Calculated properties

DFT (r2SCAN) predicts that Rh3Se8 (R-3) has a λ⟨ω²⟩ (r2SCAN, with any SOC correction) of 101 meV² and an ω_log (r2SCAN, with any SOC correction) of 17.5 meV.
DFT (r2SCAN) predicts that CuCdAlS3 (Cm) has a phonon thermal conductivity κph in the direction where it is highest, from the Boltzmann equation with r2SCAN at room temperature of 6.93 W m-1 K-1.
DFT (r2SCAN) predicts that tetragonal Al3Ho4Li (I4/mmm) has a density of 6.71 g/cc, a decomposition energy (negative if stable) of -1 meV atom⁻¹ and a Fermi-level density of states of 0.33 per eV per atom.
r²SCAN+rVV10 gives orthorhombic ZnHg2Te3 (130) (Imm2) a surface energy per unit area of 0.32 J m-2.
DFT (r2SCAN) gives orthorhombic Ti2ScN2 (Immm) an average interband ε2 from 800 to 2500 nm of 20.0, an average C_abs/V of a small sphere in water (λ = 700–1350 nm) of 7.6 μm² per μm³ and an average C_abs/V of a small sphere in water (λ = 400–700 nm) of 16.3 μm² per μm³.
phonons at Γ and the response to a field (r²SCAN) gives orthorhombic CsPN2 (Cmce) (temperature: 600, bands: hse06, carriers: holes, doping: 19) a total (electronic + ionic) dielectric constant passed to AMSET of 7.6 and an effective polar optical phonon energy of 41 meV.
hybrid DFT (HSE06) predicts that orthorhombic InMg2N (Pmmn) has a density of 4.40 g/cc and a decomposition energy (negative if stable) of 59 meV atom⁻¹.
In the lab, BaTi2O5 (C2) shows an optical gap of 3.4 eV (roughly, at an unstated temperature, from the optical absorption edge, on a single crystal). hybrid DFT (HSE06) gives BaTi2O5 (C2) a calculated lowest direct bandgap of 4.21 eV and a bandgap calculated with spin–orbit coupling (SOC) of 3.68 eV.
hybrid DFT (HSE06) gives orthorhombic InNaK2As2 (Ibam) a calculated band gap of 1.42 eV.
r²SCAN+rVV10 predicts that cubic ordered Mg0.75Hg0.25Te (100) (P-43m) has a surface energy per unit area of 0.55 J m-2.
r²SCAN, with a whole hole predicts that tetragonal SnAlAgS4 (I-4) (element: S, hole: whole) has a position of the first maximum in the first derivative of the full-core-hole S K-edge XAS spectrum of 2470.4 eV, an energy of the first absorption maximum at the sulfur K edge in the full-core-hole (FCH) approximation of 2470.9 eV, an absorption cross-section at the first S K-edge peak with a full core hole of 0.115 Mb and a position of the sulfur K-edge absorption maximum in the full core-hole (FCH) approximation of 2473.5 eV.
r²SCAN+U gives orthorhombic MnNi3O6 (Cmmm) a density of 5.70 g/cc, a decomposition energy (negative if stable) of 190 meV atom⁻¹ and a Fermi-level density of states of 0.33 per eV per atom.
r²SCAN+rVV10 gives orthorhombic CaSr2P2 (Cmc2_1) a formation energy per atom of -1.28 eV per atom.
r²SCAN, from the optical spectrum gives orthorhombic TiHf2N (Immm) a Drude plasma frequency of 3.68 eV.
DFT (r2SCAN) gives monoclinic Sn5Te6 (C2/m) a formation energy per atom of -0.23 eV per atom.
DFT (r2SCAN) gives cubic Ru2ZrSc (Fm-3m) a density of 8.37 g/cc, a decomposition energy (negative if stable) of -9 meV atom⁻¹ and a Fermi-level density of states of 0.40 per eV per atom.